According to HSE06, Ni substituting for Al (NiAl) in Rh2O3(II)-type aluminum(III) oxide (1 in every 16 substituted) has a calculated largest gap near EF of 2.607 eV, a calculated E_LUMO − E_HOMO of 2.592 eV, a net spin magnetisation per cell of 1 μB and a largest on-site spin moment of 0.880 μB. In the lab, undoped Al2O3 (R-3c) shows a band gap of 8.8 eV.
According to DD-r²SCANH, Lu substituting for Sc (LuSc) (site 1 of 2) in YSc4In2N7 [#12] (25% Lu substitution) has a calculated largest gap near EF of 2.036 eV and a calculated E_LUMO − E_HOMO of 2.036 eV.
According to HSE06, Ag2CuAsSe4 [#82] has a calculated largest gap near EF of 0.631 eV and a calculated E_LUMO − E_HOMO of 0.631 eV.
At the DD-r²SCANH level, α-strontium metatantalate shows a calculated largest gap near EF of 5.721 eV and a calculated E_LUMO − E_HOMO of 5.721 eV. Measurements on it find a band gap of 4.4 eV (powder, diffuse-reflection absorption spectroscopy).
At the PBEsol level, ordered Cd0.8Zn0.2S0.8Te0.2 [#44] shows a calculated largest gap near EF of 0.384 eV and a calculated E_LUMO − E_HOMO of 0.384 eV.
At the HSE06 level, a neutral vacant Cd site (VCd) in ordered Cd0.25Zn0.75O [#4] (simulation box of 32 atoms) shows a calculated largest gap near EF of 1.387 eV, a calculated E_LUMO − E_HOMO of 0.415 eV, a net spin magnetisation per cell of 2 μB and a largest on-site spin moment of 0.611 μB. When Cd0.25Zn0.75O (alloy, P63mc) is measured, the band gap is 2.46 eV (film, near-band-edge luminescence).
According to PBEsol, S substituting for Se (SSe) in chalcopyrite copper aluminum selenide [#122] (1 in every 16 substituted) has a calculated largest gap near EF of 0.983 eV and a calculated E_LUMO − E_HOMO of 0.983 eV. Experimentally, undoped CuAlSe2 (I-42d) has a band gap of 2.67 eV (295 K).
At the DD-PBE0 level, Mo substituting for Mg in orthorhombic MgSiN2 [Pna21] (1 in 8) (remark: doubtful) shows a calculated largest gap near EF of 2.601 eV. Measurements on undoped MgSiN2 (Pna21) find a band gap of 5.6 eV (X-ray emission and absorption).
At the HSE06 level, N substituting for O (site 1 of 6) in KNaNb2O6 [Pm] (1 in 24) shows a calculated largest gap near EF of 2.038 eV, a calculated E_LUMO − E_HOMO of 2.038 eV, a net spin magnetisation per cell of 1 μB and a largest on-site spin moment of 0.682 μB.
According to HSE06, ordered ZnGe0.5Si0.5N2 [#6] has a calculated largest gap near EF of 2.107 eV and a calculated E_LUMO − E_HOMO of 2.107 eV.
According to HISS, K substituting for Sr (KSr) in Sr2IrNiO6 [#87] (1 in every 8 substituted) (remark: doubtful: the cell isn't fully relaxed) has a calculated largest gap near EF of 1.736 eV, a calculated E_LUMO − E_HOMO of 0.000 eV, a net spin magnetisation per cell of 19 μB and a largest on-site spin moment of 1.790 μB.
According to HSE06, a neutral vacant Sn site (VSn) in BaAlSnH [#156] (simulation box of 36 atoms) has a calculated largest gap near EF of 0.328 eV and a calculated E_LUMO − E_HOMO of 0.000 eV.
At the HSE06+SOC level, Hf2ZrSiC4 [P3m1] shows a calculated largest gap near EF of 1.764 eV and a calculated E_LUMO − E_HOMO of 1.764 eV.
According to HSEsol, a neutral vacant Te site (VTe) (site 1 of 2) in a sheet of copper aluminium ditelluride (CuAlTe2) (simulation box of 36 atoms) has a calculated largest gap near EF of 1.786 eV and a calculated E_LUMO − E_HOMO of 1.786 eV.
At the HSE06 level, ZrCuGaS3 [Cmcm] shows a calculated largest gap near EF of 1.243 eV and a calculated E_LUMO − E_HOMO of 1.243 eV.
According to optB86b-vdW, a neutral vacant Sb site (VSb) (site 2 of 3) in InSb3S2Te4 [#1] (simulation box of 30 atoms) has a calculated largest gap near EF of 0.265 eV and a calculated E_LUMO − E_HOMO of 0.000 eV.